{"formula": "antifluorite dipotassium selenide", "experimental value": "formation enthalpy = -372.6 kJ/mol", "xc": "vdW-DF2", "heat of formation [eV/atom]": -1.26}
{"formula": "cubic beryllium telluride", "sg": "F-43m", "xc": "AM05", "heat of formation [eV/atom]": -0.32}
{"formula": "NaCl-type strontium sulphide", "experimental value": "formation enthalpy = -108.3 kcal/mol (298 K)", "xc": "vdW-DF2", "heat of formation [eV/atom]": -2.42}
{"formula": "skutterudite cobalt triarsenide", "sg": "Im-3", "xc": "r²SCAN+D4", "heat of formation [eV/atom]": -0.31}
{"formula": "K3SbS4", "sg": "Cmc21", "xc": "BLYP", "heat of formation [eV/atom]": -0.96}
{"formula": "orthorhombic copper thiocyanate", "sg": "Pbca", "xc": "PBE", "heat of formation [eV/atom]": 0.18}
{"formula": "orthorhombic tetrapotassium hexaniobate", "sg": "Pna21", "xc": "r²SCAN+D3", "heat of formation [eV/atom]": -2.81}
{"formula": "Cu3SbSe4", "sg": "I-42m", "experimental value": "formation enthalpy = -178.6 kJ/mol (298 K, EMF)", "xc": "revPBE+D3", "heat of formation [eV/atom]": -0.05}
{"formula": "CoSn-type RhPb", "case": "on the r2SCAN structure", "experimental value": "formation enthalpy = -33 kJ/mol (high-temperature direct synthesis calorimetry)", "xc": "RPA", "heat of formation [eV/atom]": -0.13}
{"formula": "alpha-Al2O3", "sg": "R-3c", "experimental value": "formation enthalpy = -1675 kJ/mol (corundum, 298 K)", "xc": "PBE", "heat of formation [eV/atom]": -2.98}
{"formula": "orthorhombic SrMgSnSe4", "sg": "Fdd2", "xc": "rev-vdW-DF2", "heat of formation [eV/atom]": -1.12}
{"formula": "monoclinic Ca5(BO3)3F", "sg": "Cm", "xc": "PBE0", "heat of formation [eV/atom]": -3.11}